Calculated properties

Q: What does DFT-PBE give for the (100) surface of CuSn4AuBi4 in C2 (13.2 Å film)?
A: The WF is 4.08 eV.

Q: What does DFT-PBEsol give for MoReNi₄(100) in C2/m (11.5 Å film)?
A: The WF is 4.69 eV.

Task: estimate the DFT (r2SCAN) result for layered LiTiO₂(112̄0) in R3̄m (7.2 Å film).
Answer: WF 2.38 eV

Q: What does DFT (r2SCAN) give for LaNiSi(110) in I4₁md (5.8 Å film)?
A: The WF is 3.24 eV.

Q: What does optB88-vdW give for substitutional As on the Se site (next to 3 Hf) in a sheet of Hf₃VSe₈ (4.17% As)?
A: The WF is 5.70 eV.

Q: What does DFT-PBE give for the (010) surface of Cs4NF in C2/m (9.0 Å film) (remark: doubtful)?
A: The WF is 1.79 eV.

Q: What does DFT (r2SCAN) give for TaNb₅P₆(010) in Imm2 (5.0 Å film)?
A: The WF is 4.61 eV.

In the lab, NbSe2 (P63/mmc) shows a work function of 5.9 eV.
Task: estimate the DFT (LDA) result for a sheet of 4H-NbSe2 in P-6m2 (1 layer).
Answer: WF 5.77 eV

Q: What does DFT (LDA) give for a two-dimensional crystal of TaWMo₂S₈ in Cm (2 layers)?
A: The WF is 6.08 eV.

Task: estimate the DFT (LDA) result for TiIrO₄(010) in Cmmm (9.8 Å film).
Answer: WF 6.32 eV

Task: estimate the rev-vdW-DF2 result for a two-dimensional crystal of Fe₂PBr in P4mm (3 layers) (remark: doubtful).
Answer: WF 4.63 eV

Task: estimate the DFT-PBE result for Si₂CGe(100) in P4̄m2 (5.2 Å film).
Answer: WF 4.72 eV

Q: What does DFT-PBEsol give for Li₂RhGa(110) in F4̄3m (6.3 Å film)?
A: The WF is 3.73 eV.

Q: What does DFT (r2SCAN) give for the (001) surface of FeB-type LaSi in Pnma (11.9 Å film)?
A: The WF is 3.22 eV.

Measurements on the (111) surface of W (Im-3m) find a work function of 4.37 eV (bcc, single crystal, (111) face).
Q: What does DFT-PBE give for wolfram(111) (6.4 Å film)?
A: The WF is 4.08 eV.

Q: What does DFT (LDA) give for the (001) surface of Ni3Ga2Sn2 in C2/m (9.8 Å film)?
A: The WF is 4.47 eV.

Task: estimate the DFT-PBE result for Co₂NiSi₆(100) in I4/mmm (5.6 Å film).
Answer: WF 4.94 eV

Task: estimate the PW91 result for a (110) surface slab of TaNbC₂ (about 11 Å thick ({100} on the underlying cubic axes)).
Answer: WF 3.46 eV

Q: What does DFT-PBEsol give for the (100) surface of CeAuSb2 in P4/nmm (6.6 Å film)?
A: The WF is 3.98 eV.

Q: What does DFT-PBEsol give for alpha-ditantalum carbide(101̄0) (10.7 Å film)?
A: The WF is 3.70 eV.

Q: What does DFT-PBEsol give for a (0001) surface slab of vanadium disilicide (about 11 Å thick, with Ti for the outermost V) (remark: doubtful)?
A: The WF is 3.66 eV.

Q: What does DFT-PBEsol give for a (101̄0) surface slab of tantalum(III) nitride (about 8 Å thick, with Mo for the outermost Ta)?
A: The WF is 4.39 eV.

Task: estimate the DFT-PBE result for Ta₂Nb₂CN₃(112̄0) in P3m1 (6.0 Å film).
Answer: WF 4.20 eV

Q: What does DFT (r2SCAN) give for Ni₂Cu₅(100) in C2/m (12.3 Å film)?
A: The WF is 4.59 eV.

Task: estimate the DFT (LDA) result for the (100) surface of PbRuO4 in P-421m (9.5 Å film).
Answer: WF 5.65 eV

Task: estimate the PBEsol+D3 result for LiB₂C₄(010) in Amm2 (3.9 Å film).
Answer: WF 5.04 eV

Task: estimate the DFT (r2SCAN) result for La₂Ni₂In(100) in P4/mbm (3.8 Å film).
Answer: WF 2.34 eV

Q: What does DFT-PBEsol give for orthorhombic chromium monoarsenide(100) (11.2 Å film) (remark: doubtful: the cells may differ in a second way, such as a distortion that only some of them made, so their differences needn't come from the stated change)?
A: The WF is 4.94 eV.

In experiments on TaS2 (P63/mmc), the work function is 5.6 eV.
Q: What does DFT-PBE give for a two-dimensional crystal of 2H-tantalum disulphide (1 layer)?
A: The WF is 6.00 eV.

As measured, CaB6 (Pm-3m) has a work function of 2.9 eV (thermionic).
Q: What does hybrid DFT (HSE06) give for calcium boride(110) in Pm3̄m (8.8 Å film)?
A: The WF is 5.07 eV.

Task: estimate the PBE+D3(BJ) result for AgCuS₂(010) in P2₁/c (9.5 Å film).
Answer: WF 5.53 eV

Q: What does DFT-PBE give for the (100) surface of Nb3V in Pmma (4.8 Å film)?
A: The WF is 3.78 eV.